## zirconium nitride Zr6N5 (space group C2/m)
r²SCAN results
electrical resistivity due to phonon scattering at 300 K in the direction of highest conductivity, calculated with r²SCAN: 38.21 μΩ-cm
maximum-to-minimum directional resistivity ratio from the r²SCAN functional: 1.42
ρ_ph(77 K) from Ziman's formula with r2SCAN: 3.61 μΩ-cm
phonon-limited temperature coefficient of resistivity α (r2SCAN, 300 K): 0.439 % per K
electron transport lifetime τ_tr at 300 K (Drude model, r2SCAN): 7.9 fs
unscreened plasma frequency ω_p from the r²SCAN functional: 3.82 eV

## Sc6Se2S3 (space group C2/m)
GGA-PBEsol results
V/N: 19.2 Å3/atom

## BaAl4 (space group I4/mmm)
r²SCAN results
mass density: 3.45 g/cc
E_compound − E_competing phases: -106 meV per atom
E_coh per atom: 3.56 eV/atom
Fermi-level density of states: 0.23 per eV per atom
experiment: density 3.54 g/cm³ (X-ray density)

## Sc3Mo2Si3 (space group P63/mcm)
r²SCAN results
mean formation energy of a set of vacancies: 2.66 eV

## hafnium platinum carbide Hf6PtC4 (space group Cmcm)
r²SCAN results
mass density: 13.61 g/cc
E_compound − E_competing phases: -1 meV per atom
E_coh per atom: 7.81 eV/atom
Fermi-level density of states: 0.25 per eV per atom

## titanium ruthenium oxide TiRu7O16 (space group Immm)
r²SCAN results
mass density: 6.65 g/cc
E_compound − E_competing phases: 22 meV per atom
E_coh per atom: 5.36 eV/atom
Fermi-level density of states: 0.31 per eV per atom

## Y-Co-Ru compound Y2CoRu3 (space group R-3m)
r²SCAN+rVV10 results
maximum on-site magnetic moment: 1.57 μB
saturation magnetic polarisation J_s: 0.10 T
magnitude of the spin polarization at the Fermi level: 29 %
E(lowest non-FM order) − E(FM): 28 meV per magnetic atom

## CuGe2As3(11-1) surface (space group Cc)
r²SCAN+rVV10 results
E_surf: 0.86 J/m^2

## cesium tungsten oxide Cs2WO4 (space group Pnma)
r²SCAN results
total magnetic moment per atom: 0.00 μB per atom

## Bi3InO6 (space group R-3), (10-11) surface
r²SCAN results
E_surf: 0.46 J/m^2

## Sc-Ru-Rh compound Sc2RuRh (space group Fm-3m), (110) surface
r²SCAN results
E_surf: 2.05 J/m^2

## HfIrZn (space group Cmcm)
r²SCAN results
formation energy per atom: -0.84 eV/atom

## barium rhodium germanide BaRhGe3 (space group I4mm), (100) surface
r²SCAN results
work function: 3.52 eV

## Hg2CuBSe4 (space group I-42m), face: (0 0 1)
r²SCAN results
surface energy weighted by Wulff facet area fractions: 0.17 J/m^2
largest {hkl} Wulff area fraction: 86 %
particle flatness (Wulff model): 1.2
elongation of the Wulff shape: 1
Wadell sphericity of the Wulff polyhedron: 0.88
nanoparticle formation energy (size 5 nm): -0.135 eV/atom

## palladium lead arsenide Pd3Pb2As (space group Cmc21)
r²SCAN results
V/N: 20.1 Å3/atom
experiment: volume 19.69 Å³/atom (diffraction)

## titanium tantalum carbide Ti7TaC8 (space group Fm-3m)
r²SCAN results
V/N: 10.3 Å3/atom

## Rh-Nb-In compound Rh2NbIn (space group I4/mmm), (110) surface
r²SCAN+rVV10 results
E_surf: 2.37 J/m^2

## Hf-Tc-Rh compound Hf2TcRh (space group Fm-3m)
r²SCAN results
formation energy per atom: -0.83 eV/atom

## Sc3Ir2Ge3 (space group Cmcm), (010) surface
r²SCAN results
E_surf: 1.16 J/m^2

## La-Ti-Pd compound La2TiPd9 (space group P4/mmm)
r²SCAN results
mass density: 10.30 g/cc
E_compound − E_competing phases: 21 meV per atom
E_coh per atom: 4.87 eV/atom
Fermi-level density of states: 0.26 per eV per atom

## In18Mo2TeO36 (space group P-3)
HSE results
calculated band-gap energy (incl. SOC): 3.43 eV
mass density: 7.05 g/cc
E_compound − E_competing phases: 29 meV per atom

## Sc5Sb3S (space group P63/mcm)
r²SCAN+rVV10 results
elastic shear modulus: 56 GPa
elastic modulus: 139 GPa

## zinc beryllium telluride ZnBe3Te4 (space group I-42m)
r²SCAN+rVV10 results
total magnetic moment per atom: 0.00 μB per atom

## lanthanum aluminum oxide LaAl3O6 (space group C2/c)
r²SCAN+U ΔSCF, scaled to measurement results
estimated lowest 4f→5d absorption energy of Ce³⁺: 3.93 eV